DFT results

rhombohedral potassium niobium oxide, -2.4% uniaxial strain along [11-20]
functional: GGA-PBE
remark: without LO-TO splitting
highest optical phonon frequency at Γ: 636 cm⁻¹
experiment: unstrained KNbO3 (R3m): highest zone-centre phonon 600 cm⁻¹ (A1(TO) frequency)

Ga2SeS, two-dimensional structure
functional: GGA-PBE
remark: without LO-TO splitting
highest optical phonon frequency at Γ: 333 cm⁻¹

YSc3In3N7 in I4mm
functional: PET-OMat-S (machine-learned potential)
remark: without LO-TO splitting
highest optical phonon frequency at Γ: 618 cm⁻¹

sodium tetrahydroborate in P42/nmc, started as P42/nmc
functional: GGA-PBEsol
remark: without LO-TO splitting
highest optical phonon frequency at Γ: 2410 cm⁻¹
experiment: NaBH4 (rock salt type, face-centred cubic, Fm-3m): highest zone-centre phonon 2325 cm⁻¹ (powder, Raman spectroscopy)